Simulation summary

DFT-PBE run on Ru2GeSi in P4/mmm, -2% biaxial strain in the (110) plane finished: average volume per atom = 13 Å³/atom
DFT (LDA) run on GeSiW in #63, uniaxial [100] strain of +1.6% finished: average volume per atom = 14 Å³/atom
DFT-PBEsol run on palladium gallium antimonide Pd2GaSb in #31 finished: average volume per atom = 17 Å³/atom
PET-OMAD-S (machine-learned potential) run on GeSb2Se4 in #119, 1.5 GPa finished: average volume per atom = 25 Å³/atom
DFT-PBEsol run on BaSrTi2O6 (BST 50/50) in #25 finished: average volume per atom = 12 Å³/atom
GFN1-xTB (tight binding) run on AlAs2Ga2P in #119 finished: average volume per atom = 23 Å³/atom
PET-OMat-S (machine-learned potential) run on ordered Ta0.5Nb0.5Ru in #99, (110)-plane biaxial strain: +1.5% finished: average volume per atom = 16 Å³/atom
MACE-MPA-0 (machine-learned potential) run on sodium zinc sulfide Na2ZnS2 in #72 finished: average volume per atom = 22 Å³/atom
MACE-MPA-0 (machine-learned potential) run on orthorhombic nickel monogermanide, (001)-plane biaxial strain: -3.6% finished: average volume per atom = 13 Å³/atom [experimental value: unstrained NiGe (Pnma): volume = 13.40 Å³/atom (diffraction)]
MACE-MPA-0+D3(BJ) (machine-learned potential) run on Al2AsGa3Sb4 in #8, (001)-plane biaxial strain: -3% finished: average volume per atom = 27 Å³/atom
PET-MAD-S 1.6+D3(BJ) (machine-learned potential) run on LiGaAsCl in I212121, -2% biaxial strain in the (010) plane finished: average volume per atom = 22 Å³/atom
DFT-PBE run on Ta (tantalum metal) in #229 finished: average volume per atom = 18 Å³/atom [experimental value: volume = 18.06 Å³/atom (diffraction)]